DFT results

Experiment gives SrSn2Se4 (Fdd2) a = 21.892, b = 21.893, c = 13.547 Å (293 K, diffraction, on the paper's own axes). Calculations on SrSn2Se4 in #43 with r2SCAN0 (remark: it relaxed far from the starting structure) yield a unit-cell edge length a of 21.264 angstrom, a lattice parameter b of 21.124 angstrom and a lattice parameter c of 15.565 angstrom. With r2SCANh, we obtain for Ag7AsS6 in P213 a calculated bandgap of 1.49 eV. With r²SCAN, we obtain for La2Zr2O7 in #227 an atomisation energy per atom of 7.36 eV per atom. When Cr5Ge3 (I4/mcm) is measured, a = 9.413, c = 4.78 Å (Cr5Si3 type). With r2SCAN+rVV10, we obtain for Cr5Ge3 in #140 a unit-cell edge length a of 9.686 angstrom and a lattice parameter c of 4.929 angstrom. As measured, SrO (Fm-3m) has a highest zone-centre phonon of 227 cm⁻¹ (infrared dielectric response). Calculations on B1 SrO with PBE+D3 (remark: without LO-TO splitting) yield a highest-frequency Γ mode without LO–TO splitting of 205 1/cm. With B3LYP, we obtain for lacunar spinel GaNb4S8 a spin contribution to the Nb magnetic moment of 0.00 Bohr magnetons. Calculations on SrHI3O9 in #14 with revPBE (remark: it relaxed far from the starting structure) yield a calculated bandgap of 3.35 eV. Calculations on CaI2 in #164 with PBE+D3 yield a calculated direct band gap of 4.20 eV. With PBE0, we obtain for BaSO4 in Pnma a calculated bandgap of 8.83 eV. With r²SCAN, we obtain for LiGaSe2 in Pna21 an enthalpy of formation of -1.05 eV per atom. Measurements on LaCu2 (P6/mmm) find a = 4.345, c = 3.819 Å (diffraction). With optB86b-vdW, we obtain for LaCu2 in #191 a unit-cell edge length a of 4.309 angstrom and a lattice parameter c of 3.798 angstrom. When Gd2CuO4 (I4/mmm) is measured, a = 3.89, c = 11.85 Å (tetragonal). Calculations on Gd2CuO4 in #139 with HSEsol yield a unit-cell edge length a of 3.851 angstrom and a lattice parameter c of 11.732 angstrom. When Mg2Ge (Fm-3m) is measured, the formation enthalpy is -27.53 kcal/mol (298 K). With BLYP, we obtain for cubic Mg2Ge an enthalpy of formation of -0.36 eV per atom. Experimentally, RhAl (Pm-3m) has a = 2.98 Å (CsCl type). With GGA-PBEsol, we obtain for B2 RhAl in Pm-3m a unit-cell edge length a of 2.972 angstrom. Measurements on ZnTe (F-43m) find a highest zone-centre phonon of 177 cm⁻¹ (zinc blende, single crystal, 300 K, off-resonance Raman). Calculations on ZnTe with revPBE (remark: without LO-TO splitting) yield a highest-frequency Γ mode without LO–TO splitting of 161 1/cm. As measured, MnSO4 (Cmcm) has a = 5.267, b = 8.046, c = 6.848 Å (diffraction, on the paper's own axes). Calculations on alpha-MnSO4 with HSE06+D3 (remark: D3 may have made this false) yield a unit-cell edge length a of 5.262 angstrom, a lattice parameter b of 7.999 angstrom and a lattice parameter c of 6.750 angstrom. As measured, YAlO3 (P63/mmc) has a volume of 12.34 Å³/atom (diffraction). Calculations on hexagonal YAlO3 in #194 with r2SCAN+rVV10 yield a cell volume per atom of 11.7 Å³/atom. With revPBE, we obtain for ThSi2-type BaGe2 an enthalpy of formation of -0.50 eV per atom. With r2SCAN+D3, we obtain for FeGe(OH)6 in #1 (remark: D3 may have made this false) a G (polycrystalline average) of 53.1 GPa, an isotropic Young's modulus of 133 GPa and an isotropic Poisson ratio ν of 0.251. With vdW-DF2, we obtain for KYbSiS4 in #4 (remark: in its own antiferromagnetic order) a net magnetic moment μ of 0.00 μ_B/atom. Measurements on SnTe (Fm-3m) find a band gap of 0.18 eV (rock salt). With DD-r2SCANH, we obtain for rocksalt SnTe in #225 (on the r2SCAN structure) (remark: without spin–orbit coupling, which may invert its bands) a calculated bandgap of 0.18 eV. As measured, Ni2P (P-62m) has a volume of 11.17 Å³/atom (diffraction). With PET-OMATPES (a learned potential that was trained on r2SCAN), at its own relaxed structure and not DFT's, we obtain for hexagonal Ni2P a cell volume per atom of 10.9 Å³/atom. With r2SCAN+rVV10, we obtain for KOs2O6 in #227 an atomisation energy per atom of 5.24 eV per atom. With OFR2, we obtain for cubic Laves phase LuIr2 an enthalpy of formation of -0.82 eV per atom.